{"compound": "lithium strontium palladium hydride LiSr3Pd2H9", "space_group": "P4/mmm", "method": "DFT-r2SCAN", "atomic volume [Å3/atom]": 11.2}
{"compound": "Li2HgSiTe4", "space_group": "I-42m", "method": "DFT-HSE06", "calculated energy gap [eV]": 1.57}
{"compound": "C15b-type YbCu4In", "method": "DFT-r2SCAN", "theoretical density [g/cm^3]": 9.83, "formation energy with respect to competing phases [meV per atom]": -24, "cohesive energy (E_coh) [eV/atom]": 3.60}
{"compound": "Na3Lu2(PO4)3", "space_group": "C2/c", "method": "DFT-r2SCAN", "ε_inf": 2.58, "minimum optical phonon frequency at q = 0 [cm⁻¹]": 44, "highest zone-centre phonon wavenumber with the longitudinal-optical (LO) correction [cm⁻¹]": 1188}
{"compound": "PtBiH", "space_group": "P-6m2", "method": "r2SCAN+rVV10", "atomic volume [Å3/atom]": 15.6}
{"compound": "CaZnAsH", "space_group": "R-3m", "method": "DFT-r2SCAN", "theoretical density [g/cm^3]": 4.24, "cohesive energy (E_coh) [eV/atom]": 3.00}
{"compound": "Sb2Te3", "space_group": "P-3m1", "lab value": "Sb2Te3 (rhombohedral, R-3m): formation enthalpy = -56.5 kJ/mol (298 K)", "method": "r2SCAN+D4", "enthalpy of formation [eV/atom]": -0.13}
{"compound": "thorium cobalt boride ThCo3B", "space_group": "R-3m", "method": "DFT-r2SCAN", "theoretical density [g/cm^3]": 10.64, "formation energy with respect to competing phases [meV per atom]": 80, "cohesive energy (E_coh) [eV/atom]": 5.46, "DOS at the Fermi level [per eV per atom]": 0.12}
{"compound": "Ga2HfS4Cl2", "space_group": "P-3m1", "method": "r2SCAN+rVV10", "theoretical density [g/cm^3]": 4.11, "cohesive energy (E_coh) [eV/atom]": 4.39}
{"compound": "Ba4SnS4F4", "space_group": "I-42m", "method": "DFT-HSE06", "calculated direct band gap [eV]": 3.79}
{"compound": "hafnium technetium boride HfTc3B", "space_group": "Pm-3m", "method": "DFT-r2SCAN", "maximum local moment m_max [Bohr magnetons]": 0.49, "magnetisation μ0M [T]": 0.36, "absolute DOS spin polarization at EF [%]": 31, "energy advantage of parallel spin alignment over the best alternative arrangement [meV per magnetic atom]": 26.4}
{"compound": "Li2SbAsTe4", "space_group": "R-3m", "method": "r2SCAN, of the electrons alone, at long wavelengths", "refractive index anisotropy (Δn)": 1.241, "index of refraction (n)": 4.350}
{"compound": "InSnF3", "space_group": "R3m", "method": "r2SCAN with independent particles and HSE06's gap, at long wavelengths", "Δn(ω→0) in the IPA": 0.373, "independent-particle refractive index in the long-wavelength limit": 2.04}
{"compound": "Nb2CS MAX phase", "method": "DFT (LDA)", "inverse absorption coefficient α⁻¹ at 30.4 nm from time-dependent density functional theory [nm]": 7.5, "inverse absorption coefficient α⁻¹ at 58.4 nm from time-dependent density functional theory [nm]": 7.9, "TD-DFT reflectivity R at λ = 30.4 nm [%]": 3.7, "TD-DFT reflectivity R at λ = 58.4 nm [%]": 27.2}
{"compound": "Ca-Hf-Ta-Hg compound CaHf2TaHg2", "space_group": "P4/mmm", "method": "PBEsol with the coupling to phonons", "Sommerfeld constant γ [mJ/(mol K²)]": 17.64}
{"compound": "Sb2O3", "space_group": "P21", "lab value": "Sb2O3 (Fd-3m): volume = 17.34 Å³/atom (diffraction)", "method": "r2SCAN+rVV10", "atomic volume [Å3/atom]": 17.2}
{"compound": "Sc-Pt-Zn compound ScPtZn", "space_group": "Pnma", "method": "DFT-r2SCAN", "atomic volume [Å3/atom]": 17.2}
{"compound": "AgAlS2", "space_group": "R3m", "lab value": "AgAlS2 (chalcopyrite, I-42d): band gap = 3.13 eV", "method": "DFT-HSE06", "calculated energy gap [eV]": 2.73}
{"compound": "LiBaHS", "space_group": "P4/nmm", "method": "DFT-r2SCAN", "enthalpy of formation [eV/atom]": -1.43}
{"compound": "hafnium tantalum hydride Hf4Ta3H", "space_group": "I-4m2", "method": "DFT-r2SCAN", "enthalpy of formation [eV/atom]": 0.00}
{"compound": "scandium hydride ScH", "space_group": "P-3m1", "method": "DFT-r2SCAN", "atomic volume [Å3/atom]": 13.2}
{"compound": "Li-Hg-Al compound Li2HgAl", "space_group": "F-43m", "method": "DFT-PBEsol", "atomic volume [Å3/atom]": 16.0}
{"compound": "LaBiGeO5", "space_group": "Cc", "method": "DFT-r2SCAN", "theoretical density [g/cm^3]": 6.60, "formation energy with respect to competing phases [meV per atom]": 59, "cohesive energy (E_coh) [eV/atom]": 5.33}
{"compound": "TlSbO3", "space_group": "R-3", "method": "DFT-HSE06", "enthalpy of formation [eV/atom]": -1.26}
{"compound": "potassium palladium hydride K3Pd3H7", "space_group": "Pmmm", "method": "r2SCAN+rVV10", "atomic volume [Å3/atom]": 13.2}
{"compound": "calcium rhodium germanide Ca3Rh2Ge3", "space_group": "Cmcm", "method": "DFT-PBEsol", "enthalpy of formation [eV/atom]": -0.75}
{"compound": "L12 MgAg3", "space_group": "Pm-3m", "method": "DFT-PBEsol", "e-ph-limited resistivity at 300 K, minimised over current direction [micro-ohm cm]": 2.96, "ratio of the resistivity along the least conductive direction to that along the most conductive": 1.00, "ρ(300 K) for 8 nm × 8 nm wire [micro-ohm cm]": 12.6}
{"compound": "cubic SrMoO3", "method": "DFT-r2SCAN", "atomic volume [Å3/atom]": 12.7}
{"compound": "calcium magnesium antimonide CaMg2Sb2", "space_group": "P-3m1", "method": "r2SCAN+rVV10", "minimum optical phonon frequency at q = 0 [cm⁻¹]": 81, "highest zone-centre phonon wavenumber with the longitudinal-optical (LO) correction [cm⁻¹]": 265, "mean polar phonon frequency [cm⁻¹]": 170}
{"compound": "ScGeB", "space_group": "Cmcm", "method": "DFT-r2SCAN", "atomic volume [Å3/atom]": 14.3}
{"compound": "Hf2B2H", "space_group": "P-6m2", "method": "rev-vdW-DF2", "enthalpy of formation [eV/atom]": -0.55}
{"compound": "SnICl", "space_group": "Pmn21", "method": "G0W0 from r2SCAN (with r2SCAN's spin-orbit coupling added)", "calculated G0W0+SOC direct band gap [eV]": 3.32, "calculated ΔEg (direct minus fundamental, SOC-corrected G0W0) [eV]": 0.00}